| Crystal | Space group | System | experiment | Functional | Remark | Result |
|---|---|---|---|---|---|---|
| yttrium ruthenium silicide Y<sub>2</sub>Ru<sub>3</sub>Si<sub>3</sub> | P4/nmm | - | - | r2SCAN | - | ΔH<sub>f</sub> -0.94 eV/atom |
| Be2Si3CN4 | Cmc21 | - | - | a calculation of effective masses (r2SCAN on HSE06's structure, without spin-orbit coupling) | - | electron DOS mass 0.92 m₀; density of states effective mass of holes m<sub>dh</sub> 1.48 m₀; average hole effective mass 0.68 m₀; minimum energy separation to the next conduction band for states near the CBM 1.01 eV; effective electron mass m<sub>n</sub>* in the direction of lowest mass 0.35 m₀; m*<sub>e</sub> along the heaviest axis 1.24 m₀ |
| CsY<sub>14</sub>Ge<sub>12</sub>Te<sub>2</sub> | Immm | - | - | r2SCAN | - | mean atomic volume 24.7 Å3/atom |
| Ra2MnO3 | Pnma | - | - | r2SCAN+U | - | calculated E<sub>g</sub>^dir 2.15 eV |
| lithium silver aluminum sulfide LiAgAl<sub>2</sub>S<sub>4</sub> | I-4 | S-site P (PS) | - | the study of a defect (r2SCAN, along one configuration coordinate) | - | room-temperature linewidth of the acceptor emission band 0.36 eV; HR factor of the defect 8.6 |
| W7Mo | Im-3m | - | - | r2SCAN | - | elastic shear modulus 156 GPa; elastic modulus (E) 401 GPa |
| NiRhBi<sub>4</sub> intermetallic | P2/m | (10-1) facet, spin-unpolarized | - | r2SCAN | - | surface energy per unit area 0.74 J m-2 |
| InNHF(120) | Pmn2<sub>1</sub> | - | - | HSE06, as a correction to r2SCAN+rVV10 | a learned potential puts a cut that couldn't be used 0.19 J/m² lower | HSE06 ionisation potential (IP) for the lowest-energy facet 7.09 eV; electron affinity χ calculated with HSE06 4.66 eV |
| FeGeSi30 | P1 | (001) surface, no spin | - | r2SCAN | may be polar | surface energy per unit area 1.40 J m-2 |
| Hg2Al4GeSiAs8 | Pm | - | - | r2SCAN+rVV10 | - | mean atomic volume 23.4 Å3/atom |
| La2W2O9 | Pbcn | - | - | r2SCAN | - | net spin moment 0.00 Bohr magnetons per atom |
| PdSiSe | Pca2<sub>1</sub> | - | - | r2SCAN+rVV10 | - | calculated E<sub>g</sub> 0.28 eV |
| potassium lithium cerium oxide KLiCe<sub>2</sub>O<sub>5</sub> | I4/mcm | - | - | r2SCAN | - | ΔH<sub>f</sub> -2.98 eV/atom |
| Zn<sub>2</sub>GaO<sub>2</sub>(BO<sub>3</sub>) | Pbam | (101) facet | - | r2SCAN | - | surface energy per unit area 1.04 J m-2 |
| hexagonal dysprosium oxide | - | - | Dy2O3 (Ia-3): formation enthalpy -1864 kJ/mol (powder, 298.15 K, assessed combustion and solution calorimetry) | r2SCAN+rVV10 | - | ΔH<sub>f</sub> -3.94 eV/atom |
| indium titanium oxide In<sub>4</sub>TiO<sub>8</sub> | R3 | (0001) facet | - | r2SCAN | - | surface energy per unit area 0.98 J m-2 |
| tantalum carbide Ta<sub>3</sub>C<sub>2</sub> | Fddd | - | - | r2SCAN | - | calculated E<sub>g</sub> 0.00 eV |
| strontium tin nitride SrSn<sub>2</sub>N<sub>2</sub> | R-3m | - | - | HSE06 | - | calculated E<sub>g</sub> 1.65 eV |
| sodium iridium oxide Na<sub>2</sub>Ir<sub>2</sub>O<sub>7</sub> | I4<sub>1</sub>md | (213) facet | - | r2SCAN | - | surface energy per unit area 1.03 J m-2 |
| lanthanum copper oxide La<sub>2</sub>Cu<sub>2</sub>O<sub>5</sub> | Pbam | - | - | r2SCAN+U | - | ρ 7.17 g cm⁻³; E<sub>hull</sub> (compound itself excluded from the hull) 18 meV atom⁻¹ |
| calcium magnesium telluride Ca<sub>3</sub>MgTe<sub>4</sub> | Pm-3m | - | - | HSE06 with spin-orbit coupling | - | E<sub>g</sub>,dir − E<sub>g</sub> (HSE06+SOC) 0.00 eV; spin–orbit lowering of the HSE06 gap E<sub>g</sub> 0.30 eV |
| ordered Mg<sub>0.25</sub>Hg<sub>0.75</sub>Te(101) | I-42m | - | - | r2SCAN+rVV10 | perhaps lowered by a distortion | surface energy per unit area 0.34 J m-2 |
| magnesium niobium oxide Mg<sub>3</sub>Nb<sub>2</sub>O<sub>8</sub> | C2/m | - | - | r2SCAN | - | elastic shear modulus 57 GPa; elastic modulus (E) 147 GPa |
| CaY2S4 | Fd-3m | - | CaY2S4 (Yb3S4 type, Pnma): density 3.48 g/cm³ (low-temperature modification, X-ray) | r2SCAN | - | ρ 3.04 g cm⁻³; E<sub>hull</sub> (compound itself excluded from the hull) 42 meV atom⁻¹; atomisation energy per atom 5.54 eV/atom |